Calculated properties

Compound, Symmetry, Case, Method, Remark, net spin moment [μ_B/atom], experiment
Co5Ag3, P3m1, spins ferromagnetic, r2SCAN meta-GGA, -, 1.15, -
SrCu₂NiF₈, "P2/m, no. 10", -, HISS, not the ground state, 0.33, -
Eu₂H₃Br, "P3̄m1, no. 164", -, WC, -, 2.33, -
L12 Fe₃Ga, -, "uniaxial ε_[111] = -2.25%, ε⊥ = 0", r2SCAN+rVV10, -, 1.79, -
CrPd₃Au, "C2/c, no. 15", magnetic ordering: ferromagnetic, DFT (PBEsol), -, 0.68, -
full-Heusler MnCo₂Ge, -, ε_biax = +1% in the (111) plane, DFT (PBEsol), -, 1.25, "unstrained MnCo2Ge (Fm-3m): saturation moment per atom 1.245 μB (5 K, SQUID magnetometry)"
ScFe5, P6/mmm, +4.5% shear strain between [1-100] and [11-20], DFT (PBEsol), -, 1.41, -
BaCoS₂O₈, "R3̄, no. 148", -, r2SCAN meta-GGA, -, 0.25, -
K2LiCrH6, P-3m1, -, CAM-B3LYP, -, 0.30, -
La2FeGe4, Amm2, -, DFT (PBEsol), -, 0.24, -
MoMnAs, "P4/nmm, no. 129", -, EV93, -, 0.00, -
FeCo₃Pd, "P2₁/m, no. 11", -, HSE06 hybrid DFT, -, 1.90, -
Ru3Ni2Co2, R-3m, on the lattice of Ru3Rh2Co2, r2SCAN meta-GGA, -, 0.77, -
titanium, "Pm3̄n, no. 223", -, AM05, -, 0.36, -
RuCo, "Pmma, no. 51", -, BEEF-vdW, -, 0.48, -
Fe₃GaN, "Cmcm, no. 63", -, r2SCAN meta-GGA, -, 1.34, -
MoCo₂Al, "Fm3̄m, no. 225", parallel spin alignment, DFT-LDA, -, 0.44, -
Ag₂FeSnS₄, "Fmm2, no. 42", -, HSEsol, -, 0.00, -
PtCo₄Pd, "P3m1, no. 156", at the lattice parameters of FeCo₄Pd, r2SCAN meta-GGA, -, 1.32, -
TaCo, "Pm3̄m, no. 221", -, r2SCAN meta-GGA, not the ground state, 0.92, -
Ru₅Rh₃, "Im3̄m, no. 229", at the lattice parameters of Ru₅Co₃, HSE06 hybrid DFT, doubtful, 1.49, -
Cs₂KTiF₆, "Fm3̄m, no. 225", -, r2SCAN meta-GGA, -, 0.10, -
Mn₂CoGe, "P4/mmm, no. 123", -, HSE06 hybrid DFT, doubtful: it relaxed to a cell whose proportions differ from the given one's by over 8%, 2.57, "Mn2CoGe (F-43m): saturation moment per atom 0.7475 μB (polycrystal, 5 K, SQUID)"
Mo₃S₄Se₂, -, nanosheet, r2SCAN meta-GGA, -, 0.14, -